Calculated properties

compound; space group; system; theory; remark; result; observed
AlAs2In; P-3m1; -; r2SCAN meta-GGA; -; volume per atom 20.7 Å3/atom; -
AlGd2O6Ti; P4/mmm; -; DFT (PBEsol); -; volume per atom 10.9 Å3/atom; -
C4GeSi5; I-4; +0.5% biaxial strain in the (001) plane; DFT (PBE); -; "E_strain 0.624 meV per atom; half-trace of the in-plane stress tensor (compression negative) 1.623 GPa"; -
Ge3Sc2Te6; R3m; +2% biaxial strain in the (0001) plane; rVV10; -; calculated E_gap 0.00 eV; -
S2SeZn3; P3m1; -; PBE+D3; -; harmonic average of the effective mass of holes over crystal directions 0.322 m₀; -
NaO2Ti; R-3m; on the lattice of NaScO2; MACE-MPA-0 (machine-learned potential); without LO-TO splitting; ω_max(Γ) 446 cm⁻¹; -
AsBGaN; P3m1; at 0.5 GPa; DFT-LDA; -; volume per atom 13.5 Å3/atom; -
AlC2Ti6Zn; P4/mmm; -; DFT (PBEsol); -; minimum optical phonon frequency ω_min at the Γ point (imaginary modes negative) 144.2 cm⁻¹; -
BaCaO6Ti2; P4/mmm; -; DFT (PBE); -; volume per atom 12.3 Å3/atom; -
cubic CoLaO3; Pm-3m; at 5 GPa; DFT-LDA; doubtful: the result may owe much to the strain of another method's geometry; "near-Fermi-level density of states (DOS, window half-width ≈ 0.2 eV) 0.853 states/eV per atom; spin polarisation near the Fermi level -80.31 %; maximum site-projected spin moment 1.260 μB"; -
Al6P5As; P-4m2; at 1 GPa; DFT (PBEsol); -; minimum optical phonon frequency ω_min at the Γ point (imaginary modes negative) 75.79 cm⁻¹; -
Hf3ZrS5Se3; Pm; +4.5% uniaxial strain along [100], other dimensions held; DFT-LDA; -; "harmonic average of the effective mass of holes over crystal directions 0.342 m₀; E_strain 18.65 meV per atom; uniaxial stress (tension positive) 5.958 GPa"; -
rutile O2V; P42/mnm; +1% biaxial strain in the (001) plane; r2SCAN meta-GGA; doubtful; calculated E_gap 0.00 eV; unstrained O2V (monoclinic M1, P21/c): optical gap 0.6 eV (insulating phase)
FeS3SeW; P3m1; -; rev-vdW-DF2; -; net magnetization 0.29 μ_B/atom; -
AgFeGa4Se8; C2; +6.75% shear strain between [010] and [100]; DFT (PBE); -; calculated E_gap 0.00 eV; -
C2GeIn4; R3m; at 3 GPa; DFT (PBE); -; "lattice constant a 3.540 Å; cell length c 38.82 Å; crystallographic density D_x 6.572 g/cc; average nearest-neighbor distance 2.416 Å; In-site bond distance averaged over the first neighbor shell 2.353 Å"; -
GaInO6Sc2; P1; P1 order with 50% unlike pairs; r2SCAN meta-GGA; doubtful: it includes the strain energy of another functional's geometry; configurational energy relative to the ordered Cm structure containing 29% unlike pairs -4.562 meV per atom; -
PbGa2O4; Cc; -; DFT (PBEsol); -; E_form -1.73 eV per atom; -
high-temperature clinoenstatite (MgO3Si); C2/c; -1% biaxial strain in the (010) plane; DFT (PBE); -; "E_strain 1.796 meV per atom; half-trace of the in-plane stress tensor (compression negative) -2.486 GPa"; -
BaO2Sn; P4mm; -; rev-vdW-DF2; -; calculated E_gap 0.81 eV; -
1T-IrTe2; -; +3% biaxial strain in the (0001) plane; PBE+D3(BJ); -; volume per atom 24.4 Å3/atom; unstrained IrTe2 (C2): volume 23.77 Å³/atom (100 K, diffraction)
Hf2O8SiZr; I-4m2; -; r2SCAN meta-GGA; -; calculated E_gap 4.85 eV; -
AlAsO4; I-4; -; r2SCAN meta-GGA; -; calculated E_gap 5.09 eV; -
N3NbTaV; P3m1; at 6 GPa; DFT (PBEsol); -; volume per atom 9.6 Å3/atom; -